First-principles data

With r2SCAN+rVV10, we obtain for CrHfTiO7 [P-1, triclinic] a volume of 12.3 Å³ per atom.

With r2SCAN+rVV10, we obtain for Ga3Se4 [P-3m1, trigonal] a volume of 23.9 Å³ per atom.

With r2SCAN meta-GGA, we obtain for LS2 [Ccc2, orthorhombic] a volume of 11.3 Å³ per atom. When it is measured, the volume is 11.23 Å³/atom (293 K, diffraction).

With r2SCAN meta-GGA, we obtain for Ti2GeWN6 [P21/c, monoclinic] a volume of 12.4 Å³ per atom.

Calculations on Cr5O12 [Pbcn, orthorhombic] with r2SCAN+U yield a volume of 14.2 Å³ per atom.

Calculations on LuAg3Br6 [C2/c] with r2SCAN+rVV10 yield a volume of 28.3 Å³ per atom.

With r2SCAN+rVV10, we obtain for InAlBi2 [P3] a volume of 32.0 Å³ per atom.

With r2SCAN+rVV10, we obtain for ScSb3S6 [Pbam, orthorhombic] a volume of 23.5 Å³ per atom.

With r2SCAN+rVV10, we obtain for InSn2Sb [Pmmn] a volume of 35.1 Å³ per atom.

With r2SCAN+rVV10, we obtain for Ti3AlP4 [P3m1] a volume of 16.6 Å³ per atom.

Calculations on RbAgPdSe2 [P21/m, monoclinic] with r2SCAN+rVV10 yield a volume of 24.8 Å³ per atom.

With r2SCAN meta-GGA, we obtain for LiCo2MoN4 [I-42m, tetragonal] a volume of 11.2 Å³ per atom.

Calculations on MnAl2Ge2 [P-3m1] with r2SCAN meta-GGA yield a volume of 18.8 Å³ per atom.

With r2SCAN meta-GGA, we obtain for Fe13Zr2O20 [I-4, tetragonal] a volume of 11.0 Å³ per atom.

Calculations on SrBiCoSbO6 [Pc, monoclinic] with r2SCAN+U yield a volume of 13.0 Å³ per atom.

Calculations on Ba2CuInS4 [Pna21] with r2SCAN meta-GGA yield a volume of 25.8 Å³ per atom.

Calculations on GaP3N6 [P1] with r2SCAN+rVV10 yield a volume of 10.7 Å³ per atom.

With r2SCAN meta-GGA, we obtain for AlGe3MoN5 [P1, triclinic] a volume of 12.5 Å³ per atom.

Calculations on lithium iron(III) diphosphate [P-1, triclinic] with r2SCAN+U yield a volume of 11.5 Å³ per atom. When LiFeP2O7 (P21) is measured, the volume is 11.51 Å³/atom (diffraction).

With r2SCAN meta-GGA, we obtain for IrSi [P213] a volume of 13.2 Å³ per atom. In experiments on IrSi (Pnma), the volume is 13.99 Å³/atom (diffraction).

Calculations on CaSn(CO3)2 [P21, monoclinic] with r2SCAN+rVV10 yield a volume of 12.9 Å³ per atom.

With r2SCAN meta-GGA, we obtain for Rb4Ti2NH2OF15 [P1, triclinic] a volume of 15.2 Å³ per atom.

With r2SCAN meta-GGA, we obtain for cesium silicofluoride [Fm-3m, cubic] a volume of 19.5 Å³ per atom. As measured, Cs2SiF6 (Fm-3m) has a volume of 19.52 Å³/atom (diffraction).

With r2SCAN meta-GGA, we obtain for BeAl2SiN4 [I-4, tetragonal] a volume of 9.4 Å³ per atom.

Calculations on CaAl4As4S [P63mc, hexagonal] with r2SCAN meta-GGA yield a volume of 23.1 Å³ per atom.

Calculations on Nb4Cr3Cu3 [P-3m1, trigonal] with r2SCAN meta-GGA yield a volume of 14.8 Å³ per atom.

With r2SCAN meta-GGA, we obtain for Nb2InSn [Pm] a volume of 21.6 Å³ per atom.

Calculations on TlNdVN3 [P4/nmm, tetragonal] (spin-unpolarized) with r2SCAN meta-GGA yield a volume of 15.9 Å³ per atom.

Calculations on CuCr4VS8 [F-43m] with r2SCAN meta-GGA yield a volume of 17.7 Å³ per atom.

Calculations on Fe2MoO6 [Cm, monoclinic] with r2SCAN+U yield a volume of 13.7 Å³ per atom.

Calculations on CaCo3Cu5 [Imm2, orthorhombic] with r2SCAN meta-GGA yield a volume of 13.4 Å³ per atom.

Calculations on K5Ti3F14 [P4/mnc, tetragonal] with r2SCAN+U yield a volume of 15.8 Å³ per atom.